Simulation summary

Compound; Space group; measured; Theory; Average volume per atom [Å3/atom]
cubic Laves phase ThMg2; -; volume 26.23 Å³/atom (diffraction); DFT-r2SCAN; 26.1
Mg2TeO5; C2/c; -; DFT-r2SCAN; 11.1
Hf6NiBi2; P-62m; -; DFT-r2SCAN; 21.3
SrMg4Au; Pmma; -; DFT-r2SCAN; 25.4
germanium ditelluride; I-42d; -; rev-vdW-DF2; 32.9
BaO3; Aea2; -; r2SCANh; 16.7
Ca2GaN; Cmcm; -; DFT-r2SCAN; 20.3
KGa3; I-4m2; volume 24.30 Å³/atom (diffraction); DFT-r2SCAN; 23.8
fluorite-type strontium chloride; Fm-3m; volume 28.30 Å³/atom (diffraction); DFT-r2SCAN; 28.5
yttrium oxyselenide; P-3m1; -; DFT-r2SCAN; 17.3
BaAl4; I4/mmm; -; DFT-PBEsol; 22.9
CaB2C2; I4/mcm; -; DFT-HSE06; 10.6